At the PET-MAD-S 1.6 (machine-learned potential) level, Al1 Ga1 Te3 (space group C2/m) shows an incompressibility of 48 GPa.
According to MACE-MPA-0 (machine-learned potential), AlB2-type HoB2 has an incompressibility of 174 GPa.
According to PET-OMat-S (machine-learned potential), L21-TiNi2Al has an incompressibility of 164 GPa.
According to PET-OMat-S (machine-learned potential), Al4 Ga1 In1 Sb6 (space group P3m1) has an incompressibility of 45 GPa.
According to EAM (force field), Pt3PdFe3 (space group R3) has an incompressibility of 225 GPa.
At the PBE level, NbVSi2 (space group Pmmm) shows an incompressibility of 165 GPa.
At the SevenNet-0 (machine-learned potential) level, Pb3 Se4 Sn1 (space group P4/mmm) shows an incompressibility of 42 GPa.
According to PET-MAD-S 1.6+D3(BJ) (machine-learned potential), HfTiI8 (space group P2) has an incompressibility of 13 GPa.
At the LDA level, Bi2 Cd2 Te5 (space group P-3m1) shows an incompressibility of 30 GPa.
At the PET-OMat-S (machine-learned potential) level, Co3 Mn3 Si2 (space group P-4m2) shows an incompressibility of 127 GPa.
According to PET-OMat-S (machine-learned potential), Al1 As1 In1 Sb1 (space group Pmm2) (on the lattice of InGaAsSb) has an incompressibility of 48 GPa.
At the rigid-ion Morse (force field) level, O8 Si1 Sn3 (space group R-3) shows an incompressibility of 248 GPa.
According to PET-OMat-S (machine-learned potential), HfPd5 (space group F-43m) has an incompressibility of 164 GPa.
At the PBE level, wurtzite BP (space group P63mc) shows an incompressibility of 162 GPa. In experiments on BP (F-43m), the bulk modulus is 173 GPa.
According to MACE-MPA-0 (machine-learned potential), Nb1 Si8 Ti2 Zr1 (space group Pmm2) has an incompressibility of 153 GPa.
According to PET-MAD-S 1.6 (machine-learned potential), Al1 As1 In2 P2 (space group P3m1) (on the lattice of Ga2AlP2As) has an incompressibility of 130 GPa.
At the PET-OMat-S (machine-learned potential) level, ScVSi2 (space group Pmn21) shows an incompressibility of 129 GPa.
According to MACE-MPA-0 (machine-learned potential), Ba1 Hf2 O6 Sr1 (space group Fm-3m) has an incompressibility of 162 GPa.
At the PBEsol level, N1 Ti1 (space group Fm-3m) (on the lattice of ZrN) shows an incompressibility of 83 GPa. In experiments on unstrained N1 Ti1 (cubic, Fm-3m), the bulk modulus is 325 GPa.
At the rigid-ion Morse (force field) level, akimotoite (MgSiO3) (space group R-3) shows an incompressibility of 190 GPa. In the lab, MgSiO3 (R-3) shows a bulk modulus of 212 GPa (ilmenite, 300 K).
At the PBEsol level, Cu1 In1 Pb2 (space group P4/mmm) shows an incompressibility of 57 GPa.
According to PBE, Cu (space group Fm-3m) has an incompressibility of 144 GPa. Experiment gives it a bulk modulus of 137.8 GPa.
At the CHGNet 0.3.0 (machine-learned potential) level, Ge1 Li1 O5 P1 (space group Pnma) shows an incompressibility of 100 GPa.
According to PET-OMat-S (machine-learned potential), NiCo2As2Cl2 (space group Cm) has an incompressibility of 70 GPa.
According to PET-MAD-S 1.6 (machine-learned potential), Ge1 Pb1 Si6 (space group P3m1) has an incompressibility of 72 GPa.
At the PBE+D3(BJ) level, Mo2SeTe3 (space group P3m1) shows an incompressibility of 50 GPa.
At the PBEsol level, Mn (space group Fm-3m) shows an incompressibility of 311 GPa. As measured, Mn (I-43m) has a bulk modulus of 119 GPa (298 K).
At the optB88-vdW level, rocksalt ScSb (space group Fm-3m) shows an incompressibility of 69 GPa. In the lab, it shows a bulk modulus of 58 GPa (powder, synchrotron X-ray diffraction under pressure).
At the SevenNet-0 (machine-learned potential) level, C3 Si1 (space group P-4m2) (remark: doubtful: it relaxed to a cell whose proportions differ from the given one's by over 8%) shows an incompressibility of 295 GPa.
According to PBE, As3 Ga4 Sb1 (space group P-43m) has an incompressibility of 55 GPa.
At the SevenNet-l3i5 (machine-learned potential) level, epsilon-FeSi (space group P213) shows an incompressibility of 187 GPa. Measurements on it find a bulk modulus of 168 GPa (B20 cubic, 300 K, high-pressure powder XRD).
According to r2SCAN, stishovite (SiO2) (space group P42/mnm) has an incompressibility of 310 GPa. In the lab, it shows a bulk modulus of 306 GPa (stishovite, adiabatic).